Calculations on PdCo₂Si₆ (101̄0) (P3̄m1, trigonal) (13.1-Å-thick slab) with DFT-PBEsol yield an E_surf of 1.8 J m⁻².
Calculations on SnSi2Ge3 (P3m1) with PET-OMAD-S (machine-learned potential) yield a mean atomic volume of 24 Å³ per atom.
Calculations on rock-salt LiCl (Fm3̄m, cubic) with r2SCAN+D3(BJ)-ATM yield a mean atomic volume of 16 Å³ per atom. Experiment gives it a volume of 17.00 Å³/atom (diffraction).
Calculations on neutral hydrogen in an interstitial position in Ti₅MoIr₆ (Pm, monoclinic) (relative to the pure elements, supercell of 24 atoms) with DFT (r2SCAN) yield a defect formation enthalpy ΔHf of 0.0 eV.
With DFT-PBEsol, we obtain for PtSeTe (112̄0) (P3m1, trigonal) (9.8-Å-thick slab) an E_surf of 0.9 J m⁻².
With DFT-PBEsol, we obtain for Na₂Li₂TeSe (112̄0) (R3m, rhombohedral) (11.8-Å-thick slab) an average nearest-neighbour interatomic distance of 2.745 Å, an extent of the slab's atomic coordinates along the surface normal of 10.10 Å and a minimum distance between any two atoms of 2.552 Å.
With DFT-PBE, we obtain for SrPb (0 1 0) (Cmcm, orthorhombic) (18.6-Å-thick slab) a density of electronic states g(E) within roughly 0.2 eV on either side of the Fermi level of 0.444 states/eV per atom.
Calculations on zirconium on the hafnium site in Ti₂HfCN₂ (P3m1, trigonal) (1-in-4 replacement) with DFT (r2SCAN) yield a unit cell dimension a of 3.107 Å, a c lattice constant of 7.555 Å, an average of the 6 shortest interatomic distances from the doping site of 2.264 Å and a relative variation of the volume per atom of 0.417 %.